r²SCAN predicts that tetragonal SrCuGa2Al in No. 119 has an electric field gradient Vzz at Al of -1.01 ×10²¹ V/m², an asymmetry parameter η of the Al EFG tensor of 0.00, a size of the Al NMR quadrupolar coupling CQ of 3.57 MHz and a highest ν_NQR(Al) of 1.07 MHz.

r²SCAN predicts that orthorhombic CaPdPtIn5 in No. 44 has a number of 4d electrons per palladium atom in filled states of 9.4, a centre of gravity of the occupied Pd 4d states with respect to the Fermi energy of -3.38 eV, a number of 5d electrons per platinum atom in filled states of 9.1, a centre of gravity of the occupied Pt 5d states with respect to the Fermi energy of -3.44 eV, a number of 5s electrons per indium atom in filled states of 1.1 and a centre of gravity of the occupied In 5s states with respect to the Fermi energy of -5.79 eV.

r²SCAN gives tetragonal Ba2HfTiN4 in No. 99 an electron effective mass m* of 0.36 m_e.

r²SCAN+U shifted to the HSE06 gap predicts that Y2MnFeO6 in P21/c has a refractive index extrapolated to infinite wavelength of 2.20, an ε_inf of 4.82, a real part of the complex refractive index at 589 nm of 2.32, a birefringence in the long-wavelength limit of 0.082, a refractive-index anisotropy at 589 nm of 0.117 and a direct absorption edge (α = 1 μm⁻¹) of 2.65 eV.

HSE06 predicts that rhombohedral potassium trichlorostannate (KSnCl3) in No. 161 has a calculated energy gap of 4.20 eV.

r²SCAN+rVV10 gives monoclinic BaCa4Se5 in No. 12 a hydrostatic pressure coefficient of the energy gap of -47.6 meV/GPa, a calculated derivative of the band gap with respect to ln V of 2.36 eV, a calculated direct band gap deformation potential ∂Eg,dir/∂ln V of 1.51 eV and a bulk modulus of 49.7 GPa.

r²SCAN predicts that orthorhombic Ti4Mn3Pt in No. 47 has a DOS at the Fermi level of 0.45 per eV per atom.

r²SCAN predicts that Cs3KZn2F9 in P-3m1 has a magnetization of 0.046 T and a DOS spin polarization at EF of -100 %.

r²SCAN predicts that orthorhombic La2Ni9Si in No. 65 has an elastic stiffness C11 of 211 GPa, an elastic stiffness C12 of 105 GPa, an elastic stiffness C13 of 103 GPa, an elastic stiffness C22 of 233 GPa, an elastic stiffness C23 of 105 GPa and an elastic stiffness C33 of 275 GPa.

r²SCAN predicts that orthorhombic Sc11Co4Al9 in No. 65 has a mean atoms-in-molecules (AIM) charge on Sc of 1.37 e, a mean atoms-in-molecules (AIM) charge on Co of -1.78 e and a mean atoms-in-molecules (AIM) charge on Al of -0.89 e.

r²SCAN predicts that tetragonal CeMgSn2 in No. 121 has a Ce-projected spin moment magnitude from a calculation with spin-orbit coupling of 0.92 μB and a total spin magnetic moment with spin-orbit coupling of 0.95 μB per formula unit.

r²SCAN predicts that tetragonal LaRh2GeBi in No. 129 has an average interband contribution to Im(ε) in the 800–2500 nm range of 33.

r²SCAN predicts that tetragonal NbNiAl in No. 107 has an unscreened plasma energy of the conduction electrons of 4.33 eV, a lowest bare plasma energy over all polarisations of 4.01 eV, a lowest plasmon excitation energy of 18.33 eV, a percentage of solar radiation absorbed by an opaque slab of 43 %, a fraction of daylight transmitted by a 10-nm-thick film of 21 % and a width of the hyperbolic frequency range of 0.00 eV.

r²SCAN predicts that Nb2Fe3Ge in R-3m has an electric field gradient Vzz at Nb of -3.59 ×10²¹ V/m², an asymmetry parameter η of the Nb EFG tensor of 0.00, a size of the Nb NMR quadrupolar coupling CQ of 27.8 MHz, a highest ν_NQR(Nb) of 4.63 MHz, an electric field gradient Vzz at Fe of -4.40 ×10²¹ V/m² and an asymmetry parameter η of the Fe EFG tensor of 0.73.

r²SCAN predicts that tetragonal La2AgGa in No. 123 has a number of 4s electrons per gallium atom in filled states of 1.2, a centre of gravity of the occupied Ga 4s states with respect to the Fermi energy of -5.93 eV, a number of 4p electrons per gallium atom in filled states of 1.9 and a centre of gravity of the occupied Ga 4p states with respect to the Fermi energy of -1.42 eV.

r²SCAN gives KCaBO3 in C2/m a number of 3p electrons per potassium atom in filled states of 5.9, a barycentre of the filled part of the K 3p band referenced to the valence band edge Ev of -12.15 eV, a number of 2p electrons per boron atom in filled states of 1.1, a barycentre of the filled part of the B 2p band referenced to the valence band edge Ev of -3.83 eV, a number of 2p electrons per oxygen atom in filled states of 5.1 and a barycentre of the filled part of the O 2p band referenced to the valence band edge Ev of -2.14 eV.

r²SCAN gives Zr2CuSb3 in P-4m2 a number of 4d electrons per zirconium atom in filled states of 3.2, a centre of gravity of the occupied Zr 4d states with respect to the Fermi energy of -2.13 eV, a number of 3d electrons per copper atom in filled states of 9.7, a centre of gravity of the occupied Cu 3d states with respect to the Fermi energy of -2.97 eV, a number of 5s electrons per antimony atom in filled states of 1.6 and a centre of gravity of the occupied Sb 5s states with respect to the Fermi energy of -9.40 eV.

HSE06 gives orthorhombic LiCoP3O9 in No. 19 a calculated smallest direct band-gap energy Eg,dir of 4.90 eV.

r²SCAN predicts that rhombohedral Y4GeS3 in No. 166 has a rigidity modulus of 52.7 GPa, a modulus of elasticity of 131 GPa, a Poisson's ratio of 0.24, a volumetric mass density of 4.86 g/cc, a bulk modulus of 84.5 GPa and a universal elastic anisotropy index of 0.79.

r²SCAN gives LaMgPt4Ga2 in R-3m a shortest Mg–Pt bond length of 2.56 Å, a shortest Pt–Ga bond length of 2.57 Å and a shortest La–Pt bond length of 3.13 Å.

r²SCAN gives orthorhombic Sr5Ga2F16 in No. 68 a hydrostatic pressure coefficient of the energy gap of 71.1 meV/GPa, a calculated derivative of the band gap with respect to ln V of -4.44 eV, a calculated direct band gap deformation potential ∂Eg,dir/∂ln V of -4.44 eV and a bulk modulus of 62.4 GPa.

r²SCAN predicts that Zr6GaSn2 in P-62m has an electric field gradient Vzz at Ga of -4.64 ×10²¹ V/m², an asymmetry parameter η of the Ga EFG tensor of 0.00, a size of the Ga NMR quadrupolar coupling CQ of 19.2 MHz, a highest ν_NQR(Ga) of 9.60 MHz, an electric field gradient Vzz at Sn of 11.2 ×10²¹ V/m² and an asymmetry parameter η of the Sn EFG tensor of 0.00.

r²SCAN predicts that monoclinic Rb3NaIrO4 in No. 15 has a shortest Ir–O bond length of 1.91 Å, a shortest Na–O bond length of 2.27 Å and a shortest Rb–O bond length of 2.82 Å.

r²SCAN gives monoclinic V3MnGa in No. 12 a shortest V–Mn bond length of 2.50 Å, a shortest V–V bond length of 2.53 Å and a shortest Mn–Ga bond length of 2.61 Å.

r²SCAN+rVV10 gives B2S3 in R-3c an effective mass of conduction electrons within the a–b plane of 0.28 m_e and an electron effective mass along the c axis of 2.4 m_e.

r²SCAN predicts that Cu2Au8Ga in C2/m has a N(EF) with SOC of 0.27 per eV per atom.

r²SCAN+rVV10 gives orthorhombic Ba3Sb2O in No. 63 a V/N of 33.7 Å³/atom. Measurements on Ba3Sb2O (Pbam) find a volume of 33.35 Å³/atom (293 K, diffraction).

r²SCAN gives monoclinic Zr2Ni in No. 12 a number of 4d electrons per zirconium atom in filled states of 3.1, a centre of gravity of the occupied Zr 4d states with respect to the Fermi energy of -1.75 eV, a number of 3d electrons per nickel atom in filled states of 8.8 and a centre of gravity of the occupied Ni 3d states with respect to the Fermi energy of -2.45 eV.

r²SCAN gives the 99Ru Mössbauer spectrum of tetragonal MnRu3Si2 in No. 123 an average Mössbauer isomer shift (IS) referenced to ruthenium metal of -0.35 mm/s.

r²SCAN gives trigonal CaZn2As2 in No. 164 an electric field gradient Vzz at Ca of -0.032 ×10²¹ V/m², an asymmetry parameter η of the Ca EFG tensor of 0.00, a size of the Ca NMR quadrupolar coupling CQ of 0.032 MHz, a highest ν_NQR(Ca) of 0.007 MHz, an electric field gradient Vzz at Zn of 0.99 ×10²¹ V/m² and an asymmetry parameter η of the Zn EFG tensor of 0.00.

r²SCAN gives tetragonal Ag2AuBi in No. 123 a Drude plasma frequency of 7.46 eV, a r.m.s. Fermi speed of 12.1 ×10⁵ m/s, a λ × ρ0 of 11.0 ×10⁻¹⁶ Ω m², a minimum plasma frequency of 6.95 eV, a largest principal value of ωp of 7.71 eV and a ρλ product along the best axis of 10.5 ×10⁻¹⁶ Ω m².

r²SCAN predicts that LiB6C in Amm2 has a V/N of 7.4 Å³/atom.